Simulation summary

As measured, C22H14 (P-1) at ambient pressure has a volume of 9.68 Å³/atom (293 K, diffraction). We ran SCAN+rVV10 on C22H14 [P-1] (under 0.5 GPa pressure) and found that its volume is 9 Å³ per atom.
We ran SevenNet-l3i5 (machine-learned potential) on Y4Rh2Co2BC [I4/mmm] (-0.5% uniaxial strain along [001]) and found that its volume is 18 Å³ per atom.
We ran MACE-MPA-0 (machine-learned potential) on TaWFe2Co8 [P-4m2] and found that its volume is 12 Å³ per atom.
We ran OFR2 on Cu3Ga2Sb [P4/mmm] and found that its volume is 15 Å³ per atom.
We ran DFT-r2SCAN on BaTiAs2O8 [P-3] (+3% biaxial strain parallel to (0001)) and found that its volume is 15 Å³ per atom.
In the lab, ZnS (R3m) shows a volume of 19.85 Å³/atom (15-layer polytype, diffraction). When 15R-ZnS [R3m] is calculated with DFT-r2SCAN, the volume is 20 Å³ per atom.
As measured, C10H16N2O2 (P-1) at ambient pressure has a volume of 8.25 Å³/atom (150 K, diffraction). When C10H16N2O2 [P-1] (under 0.5 GPa pressure) is calculated with rVV10 (remark: doubtful: the cell isn't fully relaxed), the volume is 8 Å³ per atom.
When W2TiS5Te [Cm] (-0.5% biaxial strain in the (001) plane) is calculated with r2SCAN+D3(BJ), the volume is 20 Å³ per atom.
When MgCd2SnO4 [Imm2] (at 5 GPa) is calculated with DFT-r2SCAN, the volume is 14 Å³ per atom.
When YMn2B2 [I4/mmm] is calculated with DFT (LDA), the volume is 11 Å³ per atom.
We ran DFT-PBEsol on HfZrCu2Ga2 [P-6m2] (+0.5% uniaxial deformation along [0001]) and found that its volume is 16 Å³ per atom.
When InAlB2As4 [I-42m] is calculated with MACE-MPA-0 (machine-learned potential), the volume is 20 Å³ per atom.
When MgScRhPt [P4/nmm] is calculated with MACE-MPA-0 (machine-learned potential), the volume is 16 Å³ per atom.
We ran r2SCAN+D3(BJ) on Sn3S4SeTe [P3m1] and found that its volume is 25 Å³ per atom.
In the lab, unstrained Ca3SnO (Pm-3m) shows a volume of 22.59 Å³/atom (diffraction). When antiperovskite Ca3SnO [Pm-3m] (-1.5% uniaxial strain along [111]) is calculated with HSE12s, the volume is 22 Å³ per atom.
We ran MACE-MPA-0 (machine-learned potential) on TaMoCo3Cu [R3m] and found that its volume is 13 Å³ per atom.
When Zr2N2O [C2/m] is calculated with CHGNet 0.3.0 (machine-learned potential), the volume is 13 Å³ per atom.
When NbFe4Rh [F-43m] (spin-parallel state) is calculated with SCAN+rVV10 (remark: doubtful), the volume is 13 Å³ per atom.
When Sr3Zn2Sn2 [Immm] (-3% biaxial strain parallel to (001)) is calculated with DFT-PBEsol, the volume is 29 Å³ per atom.
When Ba2HfOS3 [Immm] (+0.5% biaxial strain parallel to (001)) is calculated with SevenNet-0 (machine-learned potential), the volume is 25 Å³ per atom.
When BaPtSi3 [I4mm] (-4.5% biaxial strain parallel to (001)) is calculated with revTPSS, the volume is 18 Å³ per atom.
As measured, VMn (Pm-3m) has a volume of 12.19 Å³/atom (diffraction). When VMn [Imma] is calculated with DFT (LDA), the volume is 11 Å³ per atom.
We ran PET-OMAD-S (machine-learned potential) on NaLiInSbS4 [P2/m] and found that its volume is 20 Å³ per atom.
When Zn5SeTe4 [I-4m2] is calculated with DFT-r2SCAN, the volume is 27 Å³ per atom.